First-principles data

[PET-OMAD-S (machine-learned potential)] Ag2AuIn (P4/mmm, No. 123) (remark: without LO-TO splitting): top zone-centre optical mode = 151 1/cm
[DFT (r2SCAN)] Rh3SbZn2 (P-3m1, No. 164), +3% uniaxial strain along [11-20] (remark: without LO-TO splitting): top zone-centre optical mode = 208 1/cm
[DFT (r2SCAN)] CrSe2Ti (P-31m, No. 162) (remark: doubtful: it relaxed to a cell whose proportions differ from the given one's by over 8%; without LO-TO splitting): top zone-centre optical mode = 246 1/cm
[DFT (r2SCAN)] GeHgLi2Te4 (I-42m, No. 121) (remark: without LO-TO splitting): top zone-centre optical mode = 336 1/cm
[HSE03] AuInSc2 (P4/mmm, No. 123), at 1 GPa (remark: doubtful: differences from other cells or methods may come from unequal k-meshes, smearings or other settings; without LO-TO splitting): top zone-centre optical mode = 243 1/cm
[SevenNet-0+D3(BJ) (machine-learned potential)] KCdSbCl6 (P312), -2% biaxial strain in the (0001) plane (remark: without LO-TO splitting): top zone-centre optical mode = 251 1/cm
[PET-MAD-S 1.6 (machine-learned potential)] zinc-blende Si0.5Ge0.5, -1.2% biaxial strain in the (110) plane (remark: without LO-TO splitting): top zone-centre optical mode = 423 1/cm [measured: Si0.5Ge0.5 (diamond-type random alloy, Fd-3m): highest zone-centre phonon 490 cm⁻¹ (film, 300 K, Raman scattering)]
[DFT (PBEsol)] HfO6SnSr2 (C2/m, No. 12), on the lattice of Sr2TiSnO6 (remark: without LO-TO splitting): top zone-centre optical mode = 854 1/cm
[DFT (r2SCAN)] Ir5Ni (P4/mmm, No. 123), +2% biaxial strain in the (110) plane (remark: without LO-TO splitting): top zone-centre optical mode = 228 1/cm
[DFT (PBEsol)] ordered SnSe0.5S1.5 (R-3m, No. 166), +2.4% biaxial strain in the (0001) plane (remark: without LO-TO splitting): top zone-centre optical mode = 303 1/cm
[DFT (PBEsol)] SnZnS2 (P3m1) (remark: without LO-TO splitting): top zone-centre optical mode = 320 1/cm
[DFT (PBEsol)] anatase (titanium dioxide) (remark: without LO-TO splitting): top zone-centre optical mode = 622 1/cm [measured: highest zone-centre phonon 639 cm⁻¹ (anatase, powder, Raman)]
[GFN1-xTB (tight binding)] MoSSe (Cm, No. 8), +0.75% biaxial strain in the (100) plane (remark: doubtful: it relaxed to a cell whose proportions differ from the given one's by over 8%; without LO-TO splitting): top zone-centre optical mode = 366 1/cm [measured: MoSSe (P3m1): highest zone-centre phonon 442 cm⁻¹ (film, 1 layer, 10 K, Raman)]
[PET-MAD-S 1.6 (machine-learned potential)] In2LaPd4 (I4/mmm, No. 139) (remark: without LO-TO splitting): top zone-centre optical mode = 216 1/cm
[DFT (r2SCAN)] B2NP (P-4m2, No. 115), at 2 GPa (remark: without LO-TO splitting): top zone-centre optical mode = 928 1/cm
[PET-OMat-S (machine-learned potential)] Ti4MoWAl6 (C2/m), +1.6% uniaxial strain along [010], other dimensions held (remark: without LO-TO splitting): top zone-centre optical mode = 343 1/cm